Simulation summary

formula, space group, system, functional, result, experiment
hexagonal germanium, #193, -, PBE, net magnetic moment 0.00 μB per atom, -
AgCr2Te3I, Ima2, -, r2SCAN, largest atomic moment 3.25 μB; magnetisation 0.35 T; lead of parallel spins over the best other order 36.3 meV per magnetic atom, -
orthorhombic KFe4Se4, #38, compare: mixture, LDA against the same mixture, energy in LDA above the mixture of its competing phases -13 meV per atom, -
cubic Ta2O3I4, #214, -, r2SCAN, formation energy -1.68 eV per atom, -
monoclinic MgFeGaTe4, #6, -, r2SCAN, net magnetic moment 0.00 μB per atom, -
orthorhombic NaBa2O2Br, #44, -, r2SCAN+rVV10, density 4.61 g/cm³; cohesive energy 4.54 eV/atom, -
Th2OsI2, R-3m, -, r2SCAN+rVV10, volume 33.3 Å³ per atom, -
hexagonal TaMnGe, #189, -, r2SCAN, density 11.42 g/cm³; energy above competing phases -36 meV/atom; cohesive energy 5.36 eV/atom; states at Fermi level 0.54 per eV per atom, -
orthorhombic KNiAs, #62, -, r2SCAN, largest atomic moment 0.26 μB; magnetisation 0.07 T; size of the spin polarisation at Fermi level 26 %; lead of parallel spins over the best other order 0.0 meV per magnetic atom, -
cubic Cu3Mg4HfO12, #204, -, PBEsol, volume 9.9 Å³ per atom, -
monoclinic RbKAgF6, #8, -, r2SCAN, net magnetic moment 0.00 μB per atom, -
Mn2Ge, I4/mmm, "double counting: fixed, kelvin: 600", PBEsol+DMFT at 600 K with a fixed double counting, "magnetic ions' share of the states at the poorer edge of the gap by DMFT, taken as 0 if there is no gap or a wide band sets it 0.0 %", -
YMoC2, Pnma, (001) surface, r2SCAN, work function 4.43 eV, -
hexagonal TiRuP, #189, -, PBE, volume 13.8 Å³ per atom, -
monoclinic NaFe3O2N2, #7, -, r2SCAN, largest atomic moment 3.47 μB; magnetisation 0.00 T; lead of parallel spins over the best other order -603 meV per magnetic atom, -
tetragonal LaCuSb2, #129, -, r2SCAN+rVV10, density 7.48 g/cm³; energy above competing phases -15 meV/atom; cohesive energy 4.33 eV/atom; states at Fermi level 0.35 per eV per atom, -
CoNiBe2, P4/mmm, -, r2SCAN, shear modulus 136 GPa; Young's modulus 335 GPa, -
hexagonal BaHgO2, #187, -, r2SCAN, formation energy -1.75 eV per atom, -
rhombohedral NaTa2BS2, #160, -, r2SCAN, net magnetic moment 0.00 μB per atom, -
tetragonal lanthanum oxysulfate, #121, -, PBE, computed band gap 4.77 eV, "La2O2(SO4) (monoclinic, C2/c): band gap = 5.3 eV"
hexagonal LuRuB4, #189, -, PBE, density 8.66 g/cm³; energy above competing phases 239 meV/atom; cohesive energy 6.38 eV/atom; states at Fermi level 0.40 per eV per atom, -
hexagonal U2Co3Si, #194, -, r2SCAN, formation energy -0.39 eV per atom, -
tetragonal Ti3Co5B2, #127, -, PBE, net magnetic moment 0.00 μB per atom, -
orthorhombic bismuth tellurobromide, #62, -, r2SCAN+rVV10, formation energy -0.52 eV per atom, "BiTeBr (P3m1): formation enthalpy = -127.2 kJ/mol (298 K, from decomposition vapour pressure data)"